{"formula": "Nb5In", "sg": "C2/m", "case": "(31-1) surface", "xc": "r²SCAN", "electron work function [eV]": 3.63}
{"formula": "NaCu3Sb2", "sg": "P-3m1", "case": "(01-12) surface", "xc": "r²SCAN", "surface energy per unit area [J/m²]": 0.60}
{"formula": "LiV2F6", "sg": "P4_2/mnm", "xc": "r²SCAN", "mass density [g/cm³]": 3.69, "energy relative to competing phases [meV/atom]": -22, "cohesive energy Ec [eV/atom]": 5.03, "DOS(EF) [per eV per atom]": 0.31}
{"formula": "RbAlO2", "sg": "Fd-3m", "xc": "r2SCAN+rVV10, averaged at 300 K", "direction-averaged hole mass [m_0]": 2.00}
{"formula": "stannite-type silver zinc tin sulfide", "xc": "a search for surface states (r2SCAN)", "calculated band gap narrowing due to unoccupied surface states [eV]": 0.00, "calculated in-gap extent of occupied surface states above the bulk VBM [eV]": 0.00, "calculated part of the energy gap Eg taken up by surface states [eV]": 0.00}
{"formula": "MnFeSi2", "sg": "P2_1", "case": "(100) surface", "xc": "r²SCAN", "surface energy per unit area [J/m²]": 1.94}
{"formula": "ilmenite-type zinc metatitanate", "sg": "R-3", "case": "(0001) surface", "xc": "band alignment (HSE06, as a correction to r2SCAN)", "conduction-band discontinuity ΔEC with respect to GaAs (HSE06 hybrid functional) [eV]": 1.38, "Ev(GaAs) − Ev at the HSE06 level [eV]": 2.04, "HSE06 barrier min(Φe, Φh) for injection from GaAs at the most stable surface [eV]": 1.38}
{"formula": "Cs15NaTa8I48", "sg": "Cm", "xc": "r2SCAN+rVV10", "average volume per atom [Å³ per atom]": 41.9}
{"formula": "LaSnBi", "sg": "Cmcm", "case": "(150) surface", "xc": "r2SCAN+rVV10", "electron work function [eV]": 3.87}
{"formula": "GaGe2Bi", "sg": "I-42d", "xc": "r2SCAN+rVV10", "formation energy from the elements [eV/atom]": 0.11}
{"formula": "indium monosulfide", "sg": "Pnnm", "xc": "HSE", "calculated direct band gap [eV]": 2.55, "calculated energy gap including spin-orbit interaction [eV]": 2.20, "observed": "smallest direct gap 2.58 eV (orthorhombic, single crystal, 10 K, optical absorption), band gap 2.07 eV (β, orthorhombic, indirect)"}
{"formula": "LiTi63", "sg": "Fmm2", "xc": "r²SCAN", "modulus of elasticity in shear [GPa]": 52, "Young's modulus (Y) [GPa]": 136}
{"formula": "YAg4Cd8", "sg": "I4/mmm", "xc": "r2SCAN+rVV10", "magnetic moment per atom [μ_B/atom]": 0.00}
{"formula": "ZnBeSi2N4", "sg": "I-4", "case": "interstitial Mg", "xc": "r2SCAN, against HSE06's band edges", "donor CTL below the CB minimum [eV]": 1.43, "ionization energy of the deepest defect level, measured from the nearer band edge [eV]": 1.43}
{"formula": "YIrGe2", "sg": "Immm", "case": "(001) surface", "xc": "r²SCAN", "electron work function [eV]": 2.74}
{"formula": "Ti2Ta2C3", "sg": "C2/m", "case": "(001) surface", "xc": "r²SCAN", "electron work function [eV]": 3.24}